Calculated properties

At the rev-vdW-DF2 level, HNaSeZn (space group R-3m) ((11-20) in-plane biaxial strain of +1.5%) shows a calculated minimum direct energy gap of 1.947 eV.

According to PBEsol+D3, Al2As2InSb (space group P3m1) (remark: without LO-TO splitting) has a top zone-centre optical mode of 367 cm-1.

According to hybrid DFT (HSE06), CdMgSe4SnZn (space group I-4) has a lowest optical-branch frequency at the BZ center (negative for an imaginary mode) of 46.30 cm-1.

At the DFT (PBEsol) level, ThCr2Si2-type LaCo2P2 (space group I4/mmm) (at 4 GPa) (remark: without LO-TO splitting) shows a top zone-centre optical mode of 396 cm-1. When LaCo2P2 (I4/mmm) at ambient pressure is measured, the highest zone-centre phonon is 347.6 cm⁻¹ (single crystal, Raman).

According to hybrid DFT (HSE06), CaGaH5 (space group F-43m) (remark: without LO-TO splitting) has a top zone-centre optical mode of 1916 cm-1.

At the MACE-MPA-0 (machine-learned potential) level, PdSi2Zr2 (space group Immm) shows a B0 of 144 GPa.

According to DFT (PBEsol), Al5As6In2Sb (space group R3m) ((0001) in-plane biaxial strain of -2.25%) has a lowest optical-branch frequency at the BZ center (negative for an imaginary mode) of 23.25 cm-1.

According to DFT (PBEsol), AuCaCuLa (space group F-43m) has a ρ(300 K) of 29.1 μΩ-cm.

According to DFT (r2SCAN), Ni4ScZn (space group F-43m) has a lattice parameter a of 6.686 angstrom, a D_calc of 7.669 g cm⁻³ and an average nearest-neighbor distance ⟨dNN⟩ of 2.489 angstrom.

According to DFT-LDA, Cd5OTe4 (space group I-4m2) has a mh* (harmonic average over directions) of 0.618 m0.

At the SevenNet-0 (machine-learned potential) level, AlCu2Ni (space group F-43m) (keeping the PtCu2Al lattice) (remark: without LO-TO splitting) shows a top zone-centre optical mode of 225 cm-1.

At the EAM (force field) level, PtAu3 (space group C2/m) (-1.2% biaxial strain in the (001) plane) shows an energy relative to the unstrained structure of 1.934 meV atom⁻¹ and a ⟨σ∥⟩ (tension positive) of -1.631 GPa.